Formula; Symmetry; System; Method; Result; experiment
MoSeTe; P63mc; +1% biaxial strain in the (0001) plane; rev-vdW-DF2; theoretical direct band gap 1.147 eV; -
GeS; F-43m; -; r2SCAN+rVV10; formation energy per atom 0.1 eV atom⁻¹; GeS (Pnma): formation enthalpy -69 kJ/mol (298 K)
Sn; Fm-3m; -; GFN1-xTB (tight binding); volume 20 Å³/atom; Sn (I41/amd): volume 27.05 Å³/atom (diffraction)
hcp Re; -; +1.5% biaxial strain in the (0001) plane; LDA; volume 15 Å³/atom; unstrained Re (P63/mmc): volume 14.71 Å³/atom (diffraction)
Ta; Im-3m; at 12 GPa; PBE; volume 17 Å³/atom; Ta (Im-3m) at ambient pressure: volume 18.06 Å³/atom (diffraction)
Ta5As4; I4/m; -; PBE; "density 11.85 g/cm^3; avg. NN distance r_NN 2.668 Å; unit-cell edge length a 9.901 Å; unit cell dimension c 3.442 Å; mean first-shell distance at the Ta site 2.778 Å"; a = 9.797, c = 3.43 Å (diffraction)
MnCoNiPb; F-43m; on the lattice of MnCoNiSn; r2SCAN; magnetization M 1.5 μB/atom; -
high quartz (SiO2); -; +3% biaxial strain in the (0001) plane, other dimensions held; PBEsol; theoretical direct band gap 5.522 eV; unstrained SiO2 (P42/mnm): optical gap 8.75 eV (single crystal, 290 K, optical absorption threshold)